Simulation summary

ZrSc₂Pt₃Zn₃ (Amm2) by WC => average DOS within approximately ±0.4 eV of the Fermi level 0.696 states/eV per atom
tricobalt boride (Pnma) by GGA-PBEsol => average DOS within approximately ±0.4 eV of the Fermi level 1.071 states/eV per atom, DOS spin polarization near E_F -54.13 %, largest local magnetic moment (spin contribution) 1.171 Bohr magnetons [experiment: ordered moment = 1.116 μB (for Co, saturation magnetization)]
YTa₂N₄ (Cmcm), O-for-N substitution (next to 3 Ta and 2 Y), sublattice concentration 1/24 by r²SCAN => average DOS within approximately ±0.4 eV of the Fermi level 0.169 states/eV per atom
Ag12Zn3Ga (P4/mmm), neutral Ag vacancy (site 4 of 5), 32-atom cell by HSE => average DOS within approximately ±0.4 eV of the Fermi level 0.242 states/eV per atom
tetragonal VIr, Pb-for-Ir substitution, sublattice concentration 1/16 by GGA-PBEsol => average DOS within approximately ±0.4 eV of the Fermi level 0.944 states/eV per atom
La₃Ru₂Sn₇ (P2/m) by optB88-vdW => average DOS within approximately ±0.4 eV of the Fermi level 0.595 states/eV per atom
Rh₂Cu₃Ni₃Pd₄ (I4/mmm) by GGA-PBEsol (remark: doubtful) => average DOS within approximately ±0.4 eV of the Fermi level 1.219 states/eV per atom, DOS spin polarization near E_F -20.04 %, alloy formation enthalpy from the P4/mmm parent compounds RhNi₃Pd₂ and RhCu₃Pd₂ -1.172 meV atom⁻¹
Ti₄N (Pm3̄m) by rev-vdW-DF2 => average DOS within approximately ±0.4 eV of the Fermi level 0.999 states/eV per atom
CaCu₂O₃ (Pmmn) by r2SCAN+D3(BJ)+SOC => average DOS within approximately ±0.4 eV of the Fermi level 0.274 states/eV per atom
Mg₂CeNi₉ (R3̄m), Fe-for-Ni substitution (site 1 of 3), sublattice concentration 1/36 by SOGGA => average DOS within approximately ±0.4 eV of the Fermi level 1.159 states/eV per atom, DOS spin polarization near E_F -15.09 %, largest local magnetic moment (spin contribution) 2.382 Bohr magnetons
MgZr₉In₂ (P4/mmm) by GGA-PBEsol => average DOS within approximately ±0.4 eV of the Fermi level 0.942 states/eV per atom
Pt3TeS2Se3 (P3m1), neutral Pt vacancy (next to 3 Se and 3 Te), 36-atom cell by r2SCAN+D3(BJ) => average DOS within approximately ±0.4 eV of the Fermi level 0.231 states/eV per atom
L21 ScCu₂Ga by LDA (VWN) => average DOS within approximately ±0.4 eV of the Fermi level 0.358 states/eV per atom
Ta3Mo2Rh (P4/mmm), Cr substituting for Mo, 1 in 8 by r²SCAN => average DOS within approximately ±0.4 eV of the Fermi level 0.613 states/eV per atom
Ti₂TaFe (I4/mmm) by MS-PBEl => average DOS within approximately ±0.4 eV of the Fermi level 1.028 states/eV per atom, DOS spin polarization near E_F 2.74 %, largest local magnetic moment (spin contribution) 1.061 Bohr magnetons
Ba2Zn4Ga3Ge (C222), neutral Ga-on-Zn antisite (site 1 of 3), 30-atom cell by r²SCAN => average DOS within approximately ±0.4 eV of the Fermi level 0.386 states/eV per atom
Hf₅BN₄ (I4/m) by SCAN+rVV10 => average DOS within approximately ±0.4 eV of the Fermi level 0.238 states/eV per atom
PdAu₅In₂ (Pbam) by SOGGA11 => average DOS within approximately ±0.4 eV of the Fermi level 0.355 states/eV per atom
Mg₂FeRh₄Ge (P4/mmm), neutral Ge vacancy, 32-atom host supercell by GGA-PBEsol => average DOS within approximately ±0.4 eV of the Fermi level 0.504 states/eV per atom, DOS spin polarization near E_F 15.67 %, net spin magnetisation per cell 16.92 Bohr magnetons, largest local magnetic moment (spin contribution) 3.243 Bohr magnetons
Pd₃AuBi₆Sb₂ (R3̄) by MS-B86bl => average DOS within approximately ±0.4 eV of the Fermi level 0.434 states/eV per atom
Fe₂AlB₂ MAB phase by PBEsol+SOC => average DOS within approximately ±0.4 eV of the Fermi level 0.497 states/eV per atom, largest local magnetic moment (spin contribution) 1.205 Bohr magnetons, maximum on-site orbital magnetic moment (absolute value) 0.005 Bohr magnetons [experiment: ordered moment = 1.3 μB (for Fe, 8 K, neutron powder diffraction)]
PdAu3Ag5Sn3 (P3m1), neutral Pd vacancy, 48-atom cell by r2SCAN+SOC => average DOS within approximately ±0.4 eV of the Fermi level 0.331 states/eV per atom
Ba₇Al₁₀ (R3̄m), Ge-for-Al substitution (site 2 of 3), sublattice concentration 1/20 by BEEF-vdW => average DOS within approximately ±0.4 eV of the Fermi level 0.512 states/eV per atom
Ga₅AsNSb₃ (Cm) by GGA-PBEsol => average DOS within approximately ±0.4 eV of the Fermi level 0.114 states/eV per atom
Sc₄AuSe₃ (P2/c), neutral H interstitial, 32-atom host supercell by HSE => average DOS within approximately ±0.4 eV of the Fermi level 0.389 states/eV per atom
Ca₃Ni₇Zn₂ (C2/m) by r2SCAN+rVV10 => average DOS within approximately ±0.4 eV of the Fermi level 0.721 states/eV per atom
Y₂Ir₃Ga (R3̄m), Zn-for-Ga substitution, sublattice concentration 1/4 by vdW-DF-cx => average DOS within approximately ±0.4 eV of the Fermi level 0.655 states/eV per atom
Ti₆GaSi (P6̄m2) by DFT-LDA => average DOS within approximately ±0.4 eV of the Fermi level 1.017 states/eV per atom
Y₃NiSn₅ (P31m) by HSE => average DOS within approximately ±0.4 eV of the Fermi level 0.470 states/eV per atom
FeCoNi3 (P3m1) by MS-B86bl => average DOS within approximately ±0.4 eV of the Fermi level 0.947 states/eV per atom, DOS spin polarization near E_F -65.93 %, largest local magnetic moment (spin contribution) 2.615 Bohr magnetons
LaIr₂Al₃ (P6/mmm), Y-for-La substitution, sublattice concentration 1/6 by r²SCAN => average DOS within approximately ±0.4 eV of the Fermi level 0.507 states/eV per atom
TaV₃Co₂ (Fmm2) by HSE => average DOS within approximately ±0.4 eV of the Fermi level 0.676 states/eV per atom, alloy formation enthalpy from the I4/mcm parent compounds Ta₂Co and V₂Co 27.55 meV atom⁻¹